DFT results

Calculations on TmLuO₂(O₂) (space group P1̄) with r²SCAN+rVV10 yield a formation energy from the elements of -3.19 eV per atom.
With r²SCAN+D4, we obtain for FrLi₃Al₈Sb₄Te₈ (space group I4̄m2) a formation energy from the elements of -0.63 eV per atom.
Calculations on KCa₄Co₈GaGe₇ (space group I4mm) with r²SCAN+rVV10 yield a formation energy from the elements of -0.32 eV per atom.
With r²SCAN, we obtain for Co3GeSi5 (space group P3m1) a formation energy from the elements of -0.32 eV per atom.
Calculations on TlSbSi₂Se₆ (space group C2/c) with r²SCAN+rVV10 yield a formation energy from the elements of -0.40 eV per atom.
Calculations on TaNb₂AuC₂S (space group R3m) with PBEsol yield a formation energy from the elements of -0.69 eV per atom.
With PBEsol, we obtain for BeScAlO₄ (space group Pnma) a formation energy from the elements of -3.21 eV per atom.
Calculations on skutterudite FeSb₃ with r²SCAN yield a formation energy from the elements of 0.05 eV per atom.
With r²SCAN, we obtain for Li₂ThGe₂ (space group P4/nmm) a formation energy from the elements of -0.59 eV per atom.
With r²SCAN, we obtain for YSiO₃F (space group P6̄2c) a formation energy from the elements of -3.58 eV per atom.
With r²SCAN, we obtain for AcThB₄C₂ (space group R3̄m) a formation energy from the elements of -0.50 eV per atom.
With r²SCAN+rVV10, we obtain for NaTaSe₂ (space group P6₃/mmc) a formation energy from the elements of -1.11 eV per atom.
Calculations on Ti₅Si₂As₂ (space group Cmce) with r²SCAN yield a formation energy from the elements of -0.97 eV per atom.
Calculations on Ba₂AcZr₃AsO₈ (space group Pmma) with r²SCAN yield a formation energy from the elements of -3.33 eV per atom.
Calculations on Hf₃TaPd₅ (space group P4/nmm) with r²SCAN yield a formation energy from the elements of -0.69 eV per atom.
Calculations on Ni₂CuAl (space group P4/mmm) with r²SCAN yield a formation energy from the elements of -0.37 eV per atom. As measured, Ni2CuAl (alloy, Pm-3m) has a formation enthalpy of -155.6 kJ/mol (high-temperature direct reaction calorimetry).